Simulation summary

GGA-PBEsol predicts that trigonal CdSiAs<sub>2</sub> (space group P3m1) has a DOS within ~0.2 eV of E<sub>F</sub> of 0.370 states/eV per atom and a mean Fermi velocity ⟨v<sub>F</sub>⟩ of 3.969 10⁵ m/s.
r²SCAN predicts that rhombohedral VWCN (space group R3m) (under uniaxial strain of +1% in the [0001] direction) has a DOS within ~0.2 eV of E<sub>F</sub> of 0.417 states/eV per atom, a mean Fermi velocity ⟨v<sub>F</sub>⟩ of 4.708 10⁵ m/s, an energy relative to the unstrained structure of 1.048 meV/atom and a stress along the uniaxial loading direction (positive for tension) of 3.566 GPa.
MACE-MPA-0 (machine-learned potential) predicts that CaF2-type NiSi<sub>2</sub> (under uniaxial strain of +1.2% in the [001] direction) has a cell volume per atom of 14 Å^3/atom. As measured, unstrained NiSi2 (Fm-3m) has a volume of 13.17 Å³/atom (diffraction).
PET-OMAD-S (machine-learned potential) gives cubic Nb<sub>6</sub>PbSn (space group Pm-3) a wavenumber of the lowest-lying optical phonon at the Brillouin zone centre (negative if imaginary) of 74.35 1/cm.
SevenNet-l3i5 (machine-learned potential) predicts that rhombohedral SrTiO<sub>3</sub> (space group R3m) has a cell volume per atom of 12 Å^3/atom. In experiments on SrTiO3 (Pm-3m), the volume is 11.85 Å³/atom (diffraction).
GGA-PBEsol predicts that SnPb3Ge4 (space group P-43m) has a calculated density of 6.984 g/cc, a mean nearest-neighbour distance of 2.690 Å, a lattice constant a of 6.258 Å and an average Pb-site bond length (4 nearest neighbors) of 2.724 Å.
GGA-PBEsol gives zinc blende AlN a cell volume per atom of 10 Å^3/atom. In the lab, AlN (P63mc) shows a volume of 10.43 Å³/atom (diffraction).
GGA-PBE predicts that Mo3MnC3 (space group Cmcm) has a largest local magnetic moment (spin contribution) of 1.620 μB.
PET-OMat-S (machine-learned potential) gives hcp Rh (space group P6<sub>3</sub>/mmc) (under uniaxial strain of +2.4% in the [11-20] direction) an energy relative to the unstrained structure of 7.316 meV/atom and a stress along the uniaxial loading direction (positive for tension) of 6.443 GPa.
LDA predicts that rhombohedral ordered Hg<sub>0.5</sub>Zn<sub>0.5</sub>Se (space group R3m) (-2% (0001) biaxial strain) has a calculated energy gap of 0.0 eV.
SevenNet-l3i5+D3(BJ) (machine-learned potential) predicts that rhombohedral ordered InSe<sub>0.5</sub>S<sub>0.5</sub> (space group R3m) has a ΔE<sub>f</sub> of -0.5 eV per atom.
SevenNet-l3i5 (machine-learned potential) predicts that orthorhombic HfGeO<sub>4</sub> (space group Cmmm) (-1.5% (001) biaxial strain) has a wavenumber of the lowest-lying optical phonon at the Brillouin zone centre (negative if imaginary) of 131.8 1/cm.
GGA-PBEsol predicts that tetragonal Ca<sub>2</sub>TiZrO<sub>6</sub> (space group P4/mmm) (at 4 GPa) has a cell volume per atom of 12 Å^3/atom.
rSCAN gives monoclinic Ti<sub>2</sub>V<sub>2</sub>Si<sub>3</sub>Ge (space group Pm) (under uniaxial strain of +2.4% in the [100] direction) a DOS within ~0.2 eV of E<sub>F</sub> of 0.643 states/eV per atom.
GGA-PBE gives tetragonal ordered Hf<sub>0.2</sub>Zr<sub>0.8</sub>O<sub>2</sub> (space group I4/m) a ΔE<sub>f</sub> of -3.4 eV per atom.
LDA gives rock salt ScN (+3% (001) biaxial strain) (remark: without LO-TO splitting) an ω<sub>max</sub>(Γ) of 370 1/cm. As measured, ScN (Fm-3m) has a highest zone-centre phonon of 340.7 cm⁻¹ (film, spectroscopic ellipsometry).